First-principles data

formula, space group, method, cell volume per atom [A^3/atom], lab value
CoGeV, Pnma, r²SCAN, 13, -
P2Ru2Th, Pnma, r²SCAN, 16, -
ordered NbW0.5Mo0.5, Fm-3m, r²SCAN, 17, -
AsC2Th2, C2/m, r²SCAN, 20, -
CuEuGdO4, I4mm, r²SCAN+U, 13, -
Ca3La, P4/nmm, r²SCAN, 42, -
CaLaN4, I4_1/amd, r²SCAN, 14, -
As4Sr3, Fdd2, r²SCAN+rVV10, 28, volume = 28.30 Å³/atom (diffraction)
RbErZnSe3, Cmcm, r²SCAN, 28, -
PTeS3, P21/m, r²SCAN+rVV10, 24, -
zinc-blende MgSe, F-43m, r²SCAN+rVV10, 26, -
AgIn5Se8, P-42m, r²SCAN+rVV10, 28, volume = 27.86 Å³/atom (diffraction)